CaPtGe (space group Imm2), at 1.5 GPa by SevenNet-0 (machine-learned potential) (remark: without LO-TO splitting) → highest zone-center phonon 200 cm⁻¹
Ga$_{2}$Sc$_{2}$InYN$_{6}$ (space group Cm), on the lattice of YInSc2Al2N6 by PBEsol (remark: without LO-TO splitting) → highest zone-center phonon 657 cm⁻¹
Lu$_{2}$SiS (space group R$\bar{3}$m) by r2SCAN (remark: without LO-TO splitting) → highest zone-center phonon 346 cm⁻¹
YLiSe$_{2}$ (space group I4$_{1}$/amd) by MACE-MPA-0+D3(BJ) (machine-learned potential) (remark: without LO-TO splitting) → highest zone-center phonon 204 cm⁻¹
WTa$_{5}$ (space group P$\bar{3}$m1), at 16 GPa by PBEsol (remark: without LO-TO splitting) → highest zone-center phonon 201 cm⁻¹
Zn$_{2}$BeHgS$_{2}$Se$_{2}$ (space group P2), +1.5% shear strain between [001] and [010] by PBEsol (remark: without LO-TO splitting) → highest zone-center phonon 479 cm⁻¹
GaAg$_{2}$BO$_{4}$ (space group I$\bar{4}$), +1.5% biaxial strain in the (001) plane, other dimensions held by PBEsol (remark: without LO-TO splitting) → highest zone-center phonon 832 cm⁻¹
Ni$_{3}$Ti$_{2}$ZrSi$_{3}$ (space group P3m1), on the lattice of ZrTi2Pt3Si3 by r2SCAN (remark: without LO-TO splitting) → highest zone-center phonon 278 cm⁻¹
NaZnAsO$_{4}$ (sodium zinc arsenate) (space group I$\bar{4}$) by PET-OMat-S+D3(BJ) (machine-learned potential) (remark: without LO-TO splitting) → highest zone-center phonon 791 cm⁻¹
YGa2AlN4 (space group Pmm2) by r2SCAN (remark: without LO-TO splitting) → highest zone-center phonon 751 cm⁻¹
half-Heusler IrZrSb by PBEsol (remark: without LO-TO splitting) → highest zone-center phonon 203 cm⁻¹
CsAuF$_{6}$ (cesium hexafluoroaurate(V)) (space group R$\bar{3}$m) by PET-MAD-S 1.6 (machine-learned potential) (remark: without LO-TO splitting) → highest zone-center phonon 615 cm⁻¹; vs expt.: CsAuF6 (R-3): highest zone-centre phonon = 640 cm⁻¹ (powder, infrared absorption)